| Crystal | Symmetry | System | Method | Remark | Result | experiment |
|---|---|---|---|---|---|---|
| CsCl-type ruthenium aluminide(110) slab | - | 6.3-Å-thick slab | PBE | - | surface formation energy 2.2 J/m² | - |
| NbRu9Ta2 | Cmmm, No. 65 | - | r2SCAN | - | ΔEf -0.2 eV per atom | - |
| AlGa5N3P3 | P3m1, No. 156 | neutral gallium antisite on the aluminum site, 48-atom cell, chemical potentials of the pure elements | PBEsol | - | defect formation energy 1.5 eV | - |
| Ga5AlP5N | Cm | - | PBEsol | - | mixing energy relative to Ga5AlN6 and Ga5AlP6 in the Cm structure 80.19 meV per atom | - |
| CHf3N2 | P21/m, No. 11 | - | r2SCAN | - | cell volume per atom 12 Å^3/atom | - |
| TaWSi4 | C2/m | neutral Si vacancy (next to 5 Si, 3 Ta and 2 W), 36-atom cell, from the pure elements | PBEsol | - | defect formation energy 3.2 eV | - |
| CdMg2Te4Zn | Cm, No. 8 | - | PBEsol+D3 | - | theoretical largest gap near EF 1.334 eV; theoretical HOMO-LUMO energy gap ΔEHL 1.334 eV | - |
| Fe3CoB4 | Amm2 | neutral C interstitial, 24-atom cell, from the pure elements | r2SCAN | doubtful: it includes the strain energy of another functional's geometry | defect formation energy 3.9 eV | - |
| lithium magnesium nitride(001) slab | Pnma, No. 62 | 10.0-Å-thick slab | PBE | - | electron affinity (EA) 2.4 eV | - |
| Cu3Sn(0001) slab | P63/mmc, No. 194 | 8.6-Å-thick slab | PBEsol | - | electron work function 4.5 eV | - |
| orthorhombic dicobalt silicide | - | - | LDA | - | electronic DOS in a window of about ±0.4 eV centered on the Fermi energy 0.997 states/eV per atom; spin polarization near the Fermi level -15.35 %; largest atomic spin magnetic moment 0.488 μ_B | - |
| AlInN2 | P-4m2, No. 115 | - | r2SCAN | - | compression modulus 173 GPa | - |
| cristobalite-type BPO4 | I-4 | neutral P-on-B antisite, 30-atom cell, from the pure elements | MACE-MPA-0 (machine-learned potential) | - | defect formation energy 4.6 eV | - |
| 3R-tungsten disulfide | R3m, No. 160 | 2D sheet, 1 monolayer | PBEsol+D3(BJ)-ATM+SOC | - | electron effective mass m* 0.59 m0 | - |
| VReB4 | P-6m2 | - | PBEsol | - | elastic modulus C33 871.2 GPa; elastic modulus C44 270.6 GPa | - |
| FeB-type zirconium monogermanide | - | - | MACE-MPA-0 (machine-learned potential) | - | cell volume per atom 19 Å^3/atom | - |
| wurtzite gallium nitride(10-10) slab | P63mc, No. 186 | 11.2-Å-thick slab | RPBE+D3 | doubtful: it includes the strain energy of another functional's geometry | surface formation energy 1.8 J/m² | - |
| monoclinic AlGaO3(100) slab | - | 11.5-Å-thick slab | LDA | - | surface formation energy 0.9 J/m² | - |
| orthorhombic strontium zirconate(001) slab | Pnma, No. 62 | 8.7-Å-thick slab | RPBE | - | VBM depth below vacuum 5.3 eV | - |
| indium antimonide | Cmcm, No. 63 | - | PBE | - | lattice parameter along the a axis 6.101 angstrom; b-axis length 6.255 angstrom; c-axis length 18.45 angstrom | - |
| Pb4S3SnTe2(010) slab | I4mm, No. 107 | 6.2-Å-thick slab | PBE | - | electron affinity (EA) 3.3 eV | - |
| GeN2Sn(010) slab | Ima2, No. 46 | 11.5-Å-thick slab | SCAN | doubtful: it includes the strain energy of another functional's geometry | surface formation energy 1.2 J/m² | - |
| ZrTiSi4 | Amm2 | - | SevenNet-l3i5 (machine-learned potential) | - | cell volume per atom 16 Å^3/atom | - |
| CuO2Zn | P3m1, No. 156 | neutral interstitial lithium atom, 36-site supercell | LDA | - | electronic DOS in a window of about ±0.4 eV centered on the Fermi energy 0.604 states/eV per atom | - |
| Hf3Se8Sn | P-3m1, No. 164 | neutral selenium vacancy (next to 3 Hf), 36-site supercell | rev-vdW-DF2 | - | electronic DOS in a window of about ±0.4 eV centered on the Fermi energy 0.143 states/eV per atom | - |
| MgS3Zn2(010) slab | Cm, No. 8 | 5.7-Å-thick slab | HSE06@PBE | - | theoretical min. direct gap 3.811 eV | - |
| Ti3W2Al11 | P4mm | Sn substituting for Al (site 1 of 7), 9.09% Sn | rSCAN | - | electronic DOS in a window of about ±0.4 eV centered on the Fermi energy 0.423 states/eV per atom | - |
| hexagonal PbPt | - | - | SevenNet-l3i5 (machine-learned potential) | - | cell volume per atom 23 Å^3/atom | volume = 21.49 Å³/atom (diffraction) |
| Ge2MoSi2W | P4mm, No. 99 | neutral silicon vacancy (next to 5 Ge, 4 Mo and 1 W), 24-site supercell | optB88-vdW | - | electronic DOS in a window of about ±0.4 eV centered on the Fermi energy 0.369 states/eV per atom | - |
| vanadium dioxide(R) | - | (100) surface plane, 6.8-Å-thick slab | LDA | - | electronic DOS in a window of about ±0.2 eV centered on the Fermi energy 0.503 states/eV per atom; spin polarization near the Fermi level 41.66 %; largest atomic spin magnetic moment 0.959 μ_B | - |
| AgS3Sb | C2/m, No. 12 | - | MS2 | - | electron effective mass m* 0.27 m0 | - |
| CuSnO2 | P4mm | sheet, 2 layers | LDA | - | electronic DOS in a window of about ±0.2 eV centered on the Fermi energy 0.285 states/eV per atom | - |